Calculated properties

PBEsol predicts that KTiS2 [R-3m] (-1.5% biaxial strain in the (11-20) plane) has a net moment of 0.2 μB per atom.

r²SCAN predicts that PbLa₂TiO₆ [R32] (pressurized to 6 GPa) has a volume of 16 Å³ per atom.

optB86b-vdW gives NbWSe₂Te₂ [P3m1] a density of states within about 0.2 eV of the Fermi level of 0.577 states/eV per atom.

PET-OMat-S (machine-learned potential) gives TaRu2Al [P4/mmm] (+3.6% shear strain between [100] and [001]) a lowest optical phonon at the zone centre (negative if imaginary) of 125.7 cm⁻¹.

PBE+D3(BJ) predicts that 2H-SnS₂ [P-3m1] (+1.6% biaxial strain parallel to (0001), zero out-of-plane strain) has a static permittivity of 16. Experimentally, unstrained SnS2 (P-3m1) has a static permittivity of 6.2 (along c).

MACE-MPA-0 (machine-learned potential) predicts that Au₄CuAl₅ [P-6m2] (remark: doubtful: it relaxed to a cell whose proportions differ from the given one's by over 8%) has an energy of formation of -0.2 eV per atom.

LDA gives CoNiCuIn [F-43m] a theoretical band gap of 0.0 eV.

PBE+U predicts that Ag₂MnTlF₇ [Imma] has a largest spin moment on one atom of 4.610 μB.

r²SCAN gives BaSrO₂ [P4/mmm] (remark: without LO-TO splitting) a top optical phonon of 296 cm⁻¹.

PET-OMat-S (machine-learned potential) gives Fe₅Co₂PdNi₂ [P4/mmm] (pressurized to 4 GPa) a volume of 12 Å³ per atom.

EAM (force field) predicts that Fe₁₃Co₃ [P4/mmm] (+1.5% (001) biaxial strain) has an energy relative to the unstrained cell of 2.948 meV/atom and a mean in-plane stress, positive in tension of 2.741 GPa.

PBEsol gives TaCrMo₂N₄ [P-6m2] (-2.25% strain along the [11-20] axis, no transverse cell relaxation) a mean distance to the nearest neighbour of 2.105 Å, a shortest distance from Ta to its first shell of neighbours of 2.152 Å and a longest distance from Ta to its first shell of neighbours of 2.164 Å.

PBE gives Mg7SeTe6 [R-3m] (+2.4% biaxial strain in the (0001) plane) a lattice constant a of 4.279 Å, a lattice constant c of 70.56 Å, a density of 4.517 g/cm³, a mean distance to the nearest neighbour of 2.980 Å, a shortest distance from Se to its first shell of neighbours of 2.892 Å and a longest distance from Se to its first shell of neighbours of 2.892 Å.

PBEsol predicts that In₆PAs₅ [P3m1] (+2.4% biaxial strain parallel to (0001), zero out-of-plane strain) has a lowest optical phonon at the zone centre (negative if imaginary) of 28.29 cm⁻¹.

PBE+D3(BJ) gives ZrSiTe [P4/nmm] (uniaxial [110] strain of -3%) a mean transverse strain of 1.027 %.

rigid-ion Morse (force field) predicts that MgZnO2 [P4/mmm] (-4.5% uniaxial strain along [100]) has an energy relative to the unstrained cell of 17.77 meV/atom and a uniaxial stress, positive in tension of -14.03 GPa.